{"compound": "MgGaAlO4", "space_group": "P4122", "system": "(110) surface", "method": "DFT (r2SCAN)", "remark": "may be polar", "surface energy [J/m^2]": 2.29}
{"compound": "SrAg5", "space_group": "P6/mmm", "method": "r²SCAN+rVV10", "total magnetic moment per atom [μB per atom]": 0.00}
{"compound": "Cu2 O7 P1 V1", "space_group": "P-1", "method": "r²SCAN+U+rVV10", "maximum local magnetic moment [Bohr magnetons]": 0.74, "magnetic polarization J [T]": 0.00, "E(lowest non-FM order) − E(FM) [meV per magnetic atom]": -7}
{"compound": "(10-11) Nb3 O6 Ti1 surface", "space_group": "R-3", "method": "DFT (r2SCAN)", "remark": "with the H2O split", "ΔE_ads(H2O) at a metal/metalloid cation site [eV]": -1.54, "adsorption energy difference (CO minus H2O) at a metal or metalloid cation site [eV]": 0.89}
{"compound": "defect chalcopyrite HgIn2Se4", "method": "r²SCAN+rVV10", "total magnetic moment per atom [μB per atom]": 0.00}
{"compound": "eulytine-type Bi4Ge3O12", "experiment": "band gap = 4.1 eV (eulytite, 298 K, approximate), density = 7.13 g/cm³ (298 K)", "method": "hybrid DFT (HSE06)", "computed direct gap Eg^dir [eV]": 5.04, "computed E_gap with SO coupling [eV]": 4.55, "ρ [g/cm³]": 6.94, "formation energy ΔEcp relative to the most competing phases [meV atom⁻¹]": -35}
{"compound": "TlCrTe2", "space_group": "P-3m1", "method": "DFT (r2SCAN)", "remark": "the magnetic order is undecided", "maximum local magnetic moment [Bohr magnetons]": 3.29, "magnetic polarization J [T]": 0.00, "Fermi-level spin polarization magnitude [%]": 0.00, "E(lowest non-FM order) − E(FM) [meV per magnetic atom]": -1}
{"compound": "Ba7 Cu16 O16 Sc1", "space_group": "I-42m", "method": "r²SCANh", "ρ [g/cm³]": 5.99, "formation energy ΔEcp relative to the most competing phases [meV atom⁻¹]": 91}
{"compound": "As15 Au1 Hg8", "space_group": "Cm", "method": "hybrid DFT (HSE06)", "computed band gap Eg [eV]": 0.00}
{"compound": "(10-10) N2 Ti3 Zn1 surface", "space_group": "P63/mmc", "method": "DFT (r2SCAN)", "Ead of H using r²SCAN [eV]": -0.936}
{"compound": "Ag2 Pb1 Te3", "space_group": "Imm2", "system": "elements: Ag and Pb", "method": "r²SCAN+rVV10", "lowest E_f(Ag_Pb + Pb_Ag) [eV]": 0.53}
{"compound": "(103) As2 Cu1 Y1 surface", "space_group": "P4/nmm", "method": "DFT (r2SCAN)", "electron work function [eV]": 4.08}
{"compound": "monoclinic Ga2S3", "experiment": "density = 3.7 g/cm³ (monoclinic, 298 K), cohesive energy = 3.92 eV per atom (heats of formation)", "method": "r²SCAN+rVV10", "ρ [g/cm³]": 3.67, "formation energy ΔEcp relative to the most competing phases [meV atom⁻¹]": -36, "cohesive energy [eV/atom]": 3.87}
{"compound": "As1 In3 Se4 Zn1", "space_group": "P1", "method": "r²SCAN+rVV10", "bulk modulus [GPa]": 37}
{"compound": "B1 Li1 Mn1 O3", "space_group": "P-6", "method": "r²SCAN+U", "E_form [eV/atom]": -2.44}
{"compound": "Cd2P3Cl", "space_group": "C2/c", "experiment": "band gap = 1.87 eV (powder)", "method": "hybrid DFT (HSE06)", "computed band gap Eg [eV]": 1.91}